Computed values

According to r²SCAN, rhombohedral TiWCN (#160) has a D(E) averaged from about 0.2 eV below to about 0.2 eV above EF of 0.320 states/eV per atom and an avg. Fermi velocity vF of 6.447 10⁵ m/s.

According to GGA-PBEsol, monoclinic LaScTa2O8 (#8) (uniaxially strained by -0.75% along [001]) has a maximum distance from Ta to its first-shell neighbors of 2.150 angstrom and an average strain perpendicular to the loading direction of 0.151 %.

According to r²SCAN, orthorhombic HfZr3O8 (#38) ((001)-plane biaxial strain: -1%) has a strain energy of 4.504 meV/atom and a mean in-plane stress σ∥ (positive = tensile) of -6.125 GPa.

According to MACE-MPA-0 (machine-learned potential), trigonal VCo2Si6 (#164) has a frequency of the lowest Γ-point optical mode (negative values denote imaginary frequencies) of 119.8 cm⁻¹.

At the RPBE level, tetragonal TiMoN2 (#123) shows a bulk elastic modulus of 292 GPa.

At the PET-OMat-S (machine-learned potential) level, orthorhombic Co9Ag (#38) shows a frequency of the lowest Γ-point optical mode (negative values denote imaginary frequencies) of 121.9 cm⁻¹.

At the rev-vdW-DF2 level, tetragonal Hg2ClI (#107) shows a V/N of 33 Å3/atom.

At the HSE03 level, a sheet of GaSe (on the lattice of GaTe) shows a conduction band minimum below the vacuum level of 5.1 eV.

According to MACE-MPA-0+D3(BJ) (machine-learned potential), tetragonal TiSiO4 (#109) has a Voigt–Reuss–Hill shear modulus of 143.1 GPa, a VRH Young's modulus of 362.1 GPa, an elastic stiffness constant C11 of 493.5 GPa, an elastic stiffness constant C12 of 38.61 GPa, an elastic stiffness constant C13 of 181.9 GPa and an elastic stiffness constant C33 of 582.2 GPa.

At the GW (G0W0@LDA) level, tetragonal NaMgAs (#129) (at 1 GPa) shows a calculated energy gap of 1.8 eV.

At the PBE+D3(BJ) level, trigonal V2SSe2Te (#156) shows a volumetric mass density of 5.901 g/cm^3, a mean NN distance of 2.471 angstrom, a cell parameter a of 3.303 angstrom, a length of lattice vector c of 12.49 angstrom and a mean bond length between the V site and its 6 nearest neighbours of 2.503 angstrom.

According to LDA, hexagonal HfVS4 (#187) ((0001)-plane biaxial strain: -0.8%) has a calculated energy gap of 0.0 eV.

At the GGA-PBEsol level, tetragonal ScGaY2N4 (#111) shows a harmonic mean of the directional hole effective masses of 1.353 m_e, a Voigt–Reuss–Hill shear modulus of 32.33 GPa, a VRH Young's modulus of 89.65 GPa, an elastic stiffness constant C11 of 174.2 GPa and an elastic stiffness constant C12 of 114.9 GPa.

According to PBE+U, orthorhombic RbCuFeF5 (#74) has a cell parameter a of 6.410 angstrom, a b-axis length of 7.482 angstrom and a length of lattice vector c of 10.62 angstrom.

According to LDA, tetragonal Al3As2Sb (#119) has a frequency of the lowest Γ-point optical mode (negative values denote imaginary frequencies) of 71.90 cm⁻¹.

At the PET-MAD-S 1.6 (machine-learned potential) level, hexagonal HfN (#194) ((0001)-plane biaxial strain: +1.5%) shows a strain energy of 7.322 meV/atom and a mean in-plane stress σ∥ (positive = tensile) of 6.787 GPa.

According to r²SCAN, cubic Au3Mg (#221) has a V/N of 17 Å3/atom. In the lab, Au3Mg (Cmcm) shows a volume of 16.92 Å³/atom (diffraction).

According to PET-MAD-S 1.6 (machine-learned potential), tetragonal LaYNi2Se6 (#123) has a frequency of the lowest Γ-point optical mode (negative values denote imaginary frequencies) of -93.72 cm⁻¹.

According to GGA-PBEsol, monoclinic GeSi9C2 (#6) (uniaxially strained by -1% along [100]) has a maximum distance from C to its first-shell neighbors of 2.052 angstrom and an average strain perpendicular to the loading direction of 0.287 %.

According to GGA-PBEsol, rhombohedral CuAlS2 (#166) has a calculated smallest direct gap of 2.005 eV. In the lab, CuAlS2 (I-42d) shows a band gap of 3.4 eV.

According to GGA-PBEsol, rhombohedral CoCu (#166) has a V/N of 11 Å3/atom.

According to GGA-PBEsol, CaF2-type NiSi2 (uniaxially strained by -1% along [110]) (remark: without LO-TO splitting) has a highest phonon wavenumber at q = 0 (without LO–TO splitting) of 340 cm⁻¹.

At the GGA-PBEsol level, bcc Cr shows an elastic stiffness constant C44 of 106.6 GPa, a VRH Poisson's ratio of 0.295, a polycrystalline longitudinal sound velocity of 7.730 km s⁻¹, a transverse sound velocity vt of the polycrystalline aggregate of 4.171 km s⁻¹ and a Debye temperature ΘD from the average sound velocity of 619.7 K. As measured, it has a C44 of 99 GPa (bcc, 298 K), a Poisson's ratio of 0.21 (293 K), a longitudinal speed of sound of 6608 m/s, or 6.608 km/s (293 K), a transverse speed of sound of 4005 m/s, or 4.005 km/s (293 K) and a Debye temperature of 630 K (bcc).

At the GGA-PBEsol level, rhombohedral PdCoOSe (#160) (uniaxially strained by -1.5% along [0001]) shows a D(E) averaged from about 0.2 eV below to about 0.2 eV above EF of 0.641 states/eV per atom, an avg. Fermi velocity vF of 2.127 10⁵ m/s, a strain energy of 2.577 meV/atom and a uniaxial stress (+ tensile, − compressive) of -4.411 GPa.

According to EAM (force field), TaWCo4 (F-43m) (remark: without LO-TO splitting) has a highest phonon wavenumber at q = 0 (without LO–TO splitting) of 429 cm⁻¹.

According to HSE06@PBE, monoclinic Pb2ZrSnO6 (#8) ((001)-plane biaxial strain: +2.4%) has a calculated smallest direct gap of 3.664 eV.

According to GGA-PBEsol, orthorhombic PbZrO3 (#62) (uniaxially strained by +3% along [010]) has a maximum distance from Zr to its first-shell neighbors of 2.148 angstrom and an average strain perpendicular to the loading direction of -0.938 %.

According to r²SCAN+rVV10, MgCdS2 (I-42d) (remark: doubtful: it includes the strain energy of another functional's geometry) has a formation energy from the elements of -1.2 eV per atom.

According to GGA-PBE, monoclinic Co2AgAl3 (#8) (at 1.5 GPa) has a maximum distance from Ag to its first-shell neighbors of 3.053 angstrom and a volume change of -1.123 %.

At the rSCAN level, tetragonal HfO2 (at 8 GPa) shows a calculated smallest direct gap of 4.821 eV. As measured, HfO2 (monoclinic, P21/c) at ambient pressure has a smallest direct gap of 5.61 eV (powder, 300 K, diffuse reflectance).

At the GGA-PBEsol level, Rb2TaNbO6 (Pm) (on the lattice of K2TaNbO6) shows a mean NN distance of 2.113 angstrom and a mean bond length between the Rb site and its 12 nearest neighbours of 2.825 angstrom.

At the GGA-PBE level, orthorhombic MnCu7Bi4 (#38) shows a formation energy from the elements of 0.1 eV per atom.